Computed values

crystal, space group, theory, average volume per atom [Å3/atom], measured
TlSbS2, Cm, r2SCAN, 26.3, TlSbS2 (P-1): volume = 26.66 Å³/atom (diffraction)
Zr2(CN2)N2, P-3m1, r2SCAN+rVV10, 12.5, -
GePdSe, P2_13, r2SCAN, 18.7, -
CHf3ScTi2, R3m, r2SCAN, 18.6, -
AsN2Rb, I-42d, r2SCAN, 15.5, -
CsN2V, Fd-3m, r2SCAN, 18.0, -
Ba2S6TiZr, I4, r2SCAN+rVV10, 23.5, -
CsGe2I5, Cmm2, vdW-DF-cx, 39.0, -
elpasolite F6InNaRb2, -, HSE06, 16.7, -
Li4O5W, P-1, HSE06, 8.9, -
Pa2Re3Al9, Cmcm, r2SCAN, 16.9, -
wurtzite cuprous hydride, -, r2SCAN, 7.9, volume = 8.36 Å³/atom (diffraction)